First-principles data

Crystal; Space group; System; Method; Remark; Result; experiment
tetragonal Sn₃MgO₄; P4mm, No. 99; -; LDA; -; directional harmonic mean hole mass ⟨1/mh*⟩⁻¹ 0.483 m_0; -
orthorhombic Cd₃Se₂Te; Cmc2₁, No. 36; -; r²SCAN; -; calculated direct band gap 1.122 eV; -
ZrGeO4; P-4m2; -; revPBE; -; electron band mass 0.26 m_0; -
orthorhombic IrNi₅Cu₂Al₈; Cmmm, No. 65; under biaxial strain of +2% in the (001) plane; r²SCAN; -; "N(E) within ~0.4 eV of EF 0.354 states/eV per atom; E(ε) − E(0) 9.895 meV per atom; average in-plane normal stress (+ tensile, − compressive) 6.199 GPa"; -
GaAlAsSb; R3m; -; rSCAN; -; calculated direct band gap 0.851 eV; -
monoclinic W₂Se₃Te; P2₁/m, No. 11; -; PET-OMat-S+D3(BJ) (machine-learned potential); -; V/N 21.3 Å³ per atom; -
monoclinic W₄SSe₆Te; Cm, No. 8; -; PET-OMat-S+D3(BJ) (machine-learned potential); -; lowest zone-centre optic mode frequency (negative when imaginary) 21.42 1/cm; -
NbAlN2; P3m1; on the lattice of NbVN2; MS2; -; "N(E) within ~0.2 eV of EF 0.514 states/eV per atom; average vF 2.929 10⁵ m/s"; -
TaSi2C3; P3m1; -0.5% biaxial strain in the (11-20) plane; PBE; -; "N(E) within ~0.4 eV of EF 0.283 states/eV per atom; E(ε) − E(0) 0.872 meV per atom; average in-plane normal stress (+ tensile, − compressive) -2.336 GPa"; -
PbBi2Te4; I-4m2; -; PBEsol+SOC; -; calculated E_gap 0.00 eV; PbBi2Te4 (phase not stated): band gap = 0.2 eV (approximate)
monoclinic ZrTi₃Si₄; Pm, No. 6; -; PBE; -; "shortest center-to-vertex distance in the Si coordination polyhedron 2.415 Å; longest Si–neighbour distance in the first coordination sphere 2.873 Å"; -
TiIn3O6; R3; +2.4% uniaxial strain along [11-20]; PBEsol; -; magnetization M 0.04 Bohr magnetons per atom; -
In2AlGaO6; Cm; -3% biaxial strain in the (100) plane; HSE06@PBE; -; calculated E_gap 3.97 eV; -
inverse perovskite Ca₃SnO; -; -; PBEsol; -; "a 4.773 Å; volumetric mass density 3.893 g/cm3; mean nearest-neighbour (NN) spacing 2.584 Å; shortest center-to-vertex distance in the Sn coordination polyhedron 3.375 Å; longest Sn–neighbour distance in the first coordination sphere 3.375 Å"; a = 4.827 Å (single crystal, 295 K, single-crystal X-ray diffraction)
orthorhombic Hf₂ZrGeO₈; Amm2, No. 38; -; PBEsol; -; V/N 10.7 Å³ per atom; -
rhombohedral InAl₃O₆; R3̄, No. 148; -; SevenNet-l3i5 (machine-learned potential); without LO-TO splitting; highest Γ-point phonon frequency 703 1/cm; -